rhombohedral GaP [R-3m], +3.6% biaxial strain in the (0001) plane by MACE-MPA-0 (machine-learned potential) → average volume per atom 21.8 Å³ per atom; vs experiment: unstrained GaP (F-43m): volume 20.24 Å³/atom (diffraction)
tetragonal NaCuO [P4/mmm] by MACE-MPA-0 (machine-learned potential) → average volume per atom 15.0 Å³ per atom; vs experiment: NaCuO (I4/m): volume 15.31 Å³/atom (diffraction)
alpha-quartz SiO2 [P3121] by SevenNet-0 (machine-learned potential) → average volume per atom 13.4 Å³ per atom; vs experiment: volume 12.58 Å³/atom (diffraction)
rhombohedral Li8SnO6 [R-3] by DFT (PBE) → average volume per atom 9.0 Å³ per atom; vs experiment: volume 8.77 Å³/atom (diffraction)